{"formula": "MnGe₂O₅", "sg": "#2", "case": "keeping the HgGe₂O₅ lattice", "xc": "HSE06", "magnetic moment [μB/atom]": 0.62}
{"formula": "C₃H₃N₇O₃", "sg": "#2", "case": "(100) plane strained biaxially by -0.8%", "xc": "HSE06+D3", "lattice constant a [Å]": 5.111, "lattice constant b [Å]": 7.697, "lattice constant c [Å]": 9.332, "density [g/cm³]": 1.768, "mean distance to the nearest neighbour [Å]": 1.192, "shortest distance from H to its first shell of neighbours [Å]": 1.026}
{"formula": "intermetallic PdPtAgZn", "sg": "#139", "xc": "HSE06", "lowest optical phonon at the zone centre (negative if imaginary) [cm⁻¹]": 87.96}
{"formula": "ScHfNO2", "sg": "I212121", "case": "+1% biaxial strain in the (001) plane", "xc": "sX-LDA", "theoretical smallest direct gap [eV]": 3.517}
{"formula": "In4SiS3", "sg": "P2/c", "xc": "PET-OMAD-S (machine-learned potential)", "bulk modulus [GPa]": 62}
{"formula": "Sr₃Al₂O₆ (tristrontium aluminate)", "sg": "#139", "case": "(100) in-plane biaxial strain of +2.4%, no out-of-plane cell relaxation", "xc": "r2SCAN", "electron effective mass [m_e]": 0.56}
{"formula": "GeSi₅", "sg": "#164", "case": "[0001] axis strained uniaxially by -2%", "xc": "Tersoff (force field)", "volume [Å³/atom]": 20.2}
{"formula": "intermetallic Sc₃CoPt₂", "sg": "#123", "case": "(001) plane strained biaxially by +0.75%", "xc": "PBEsol+DMFT", "theoretical band gap [eV]": 0.00}
{"formula": "Cd4Be3S6Se", "sg": "R3m", "xc": "PET-OMat-S+D3(BJ) (machine-learned potential)", "shear modulus (Hill average) [GPa]": 22.53, "Young's modulus (Hill average) [GPa]": 60.58, "elastic constant C11 [GPa]": 86.32, "elastic constant C12 [GPa]": 43.35, "elastic constant C13 [GPa]": 47.26, "elastic constant C33 [GPa]": 157.9}
{"formula": "vanadium niobium tantalum oxide VNbTaO₆", "sg": "#102", "xc": "SevenNet-l3i5 (machine-learned potential)", "remark": "not the ground state", "shear modulus (Hill average) [GPa]": 70.66, "Young's modulus (Hill average) [GPa]": 188.7, "elastic constant C11 [GPa]": 238.2, "elastic constant C12 [GPa]": 174.1, "elastic constant C13 [GPa]": 140.4, "elastic constant C33 [GPa]": 341.2}
{"formula": "Ru₄Co₄Si₃Ge", "sg": "#6", "xc": "PBEsol", "formation energy [eV/atom]": -0.36}
{"formula": "CdI2-type vanadium ditelluride", "case": "in the ferromagnetic phase", "xc": "LDA", "remark": "doubtful", "volume [Å³/atom]": 22.6, "measured": "VTe2 (C2/m): volume = 24.47 Å³/atom (diffraction)"}
{"formula": "B₅PAs₃Sb", "sg": "#160", "case": "(0001) plane strained biaxially by -0.5%", "xc": "r2SCAN", "strain normal to the (0001) plane [%]": 0.111}
{"formula": "Ir3RuO8", "sg": "Immm", "case": "+1% uniaxial strain along [100]", "xc": "PBEsol+DMFT", "largest lasting moment of a d shell in the paramagnet [μB]": 0.297, "largest instantaneous moment of a d shell [μB]": 1.430, "mass enhancement of the quasiparticles": 1.124}
{"formula": "ZnO (zinc oxide)", "case": "(101̄0) in-plane biaxial strain of +2.4%, no out-of-plane cell relaxation", "xc": "SCAN+rVV10", "hole mass (harmonic mean over directions) [m_e]": 0.539, "energy relative to the unstrained cell [meV/atom]": 13.42, "mean in-plane stress, positive in tension [GPa]": 7.285, "measured": "unstrained ZnO (P63mc): hole mass = 0.59 m_e (overall value)"}
{"formula": "intermetallic AuSnBi", "sg": "#70", "xc": "PBEsol", "density of states within about 0.4 eV of the Fermi level [states/eV per atom]": 0.413}
{"formula": "Mg₂CaBN₃", "sg": "#194", "xc": "PET-OMAD-S (machine-learned potential)", "volume [Å³/atom]": 14.2}
{"formula": "Ca4AgPd3Zn2", "sg": "C2", "xc": "PBEsol", "theoretical band gap [eV]": 0.00}
{"formula": "intermetallic RuIr₃Co₄", "sg": "#12", "case": "all spins aligned parallel", "xc": "AM05", "volume [Å³/atom]": 12.2}
{"formula": "PdPbI6", "sg": "R-3m", "xc": "PBEsol+DMFT", "largest lasting moment of a d shell in the paramagnet [μB]": 0.002, "largest instantaneous moment of a d shell [μB]": 0.795, "mass enhancement of the quasiparticles": 1.007}
{"formula": "intermetallic Co₂AgPd", "sg": "#11", "xc": "PBEsol", "density of states within about 0.2 eV of the Fermi level [states/eV per atom]": 0.811, "spin polarisation near the Fermi level [%]": -63.28, "largest spin moment on one atom [μB]": 1.837}
{"formula": "rubidium lanthanum yttrium oxide Rb₂LaYO₄", "sg": "#10", "xc": "HSE06", "theoretical smallest direct gap [eV]": 4.626, "hole mass (harmonic mean over directions) [m_e]": 1.091}
{"formula": "magnesium zinc carbide MgZnC", "sg": "#215", "xc": "HSE06", "formation energy [eV/atom]": 0.40}
{"formula": "SnS₂O₈", "sg": "#12", "case": "under 1 GPa pressure", "xc": "rev-vdW-DF2", "electron effective mass [m_e]": 0.75}
{"formula": "barium calcium bismuth fluoride BaCaBiF", "sg": "#129", "xc": "PBEsol", "formation energy [eV/atom]": -1.98}
{"formula": "strontium tin sulfide Sr₃SnS", "sg": "#221", "xc": "r2SCAN", "density [g/cm³]": 3.825, "mean distance to the nearest neighbour [Å]": 3.054, "lattice constant a [Å]": 5.642, "mean distance from the S site to its 6 nearest neighbours [Å]": 2.821}
{"formula": "AgPbTeF", "sg": "P4/nmm", "xc": "r2SCAN", "formation energy [eV/atom]": -1.11}
{"formula": "AuGeSb", "sg": "P213", "xc": "BEEF-vdW", "formation energy [eV/atom]": 0.05}
{"formula": "FePt (iron platinum)", "sg": "#166", "xc": "r2SCAN", "density [g/cm³]": 14.89, "mean distance to the nearest neighbour [Å]": 2.681, "lattice constant a [Å]": 2.730, "lattice constant c [Å]": 13.01, "shortest distance from Pt to another atom [Å]": 2.681, "measured": "FePt (P4/mmm): density = 15.5 g/cm³ (equiatomic permanent-magnet alloy)"}
{"formula": "Ga₅N₃Sb₂", "sg": "#160", "xc": "MVS", "density of states within about 0.2 eV of the Fermi level [states/eV per atom]": 0.184}
{"formula": "scandium copper nickel germanide ScCuNiGe₂", "sg": "#119", "xc": "PBEsol+SOC", "density of states within about 0.2 eV of the Fermi level [states/eV per atom]": 0.418}
{"formula": "beryllium copper gallium selenide BeCuGaSe₃", "sg": "#8", "case": "ordered Cm structure with 57% unlike-atom pairs", "xc": "PET-OMat-S+D3(BJ) (machine-learned potential)", "transverse speed of sound in a polycrystal [km/s]": 2.490, "elastic Debye temperature [K]": 305.2}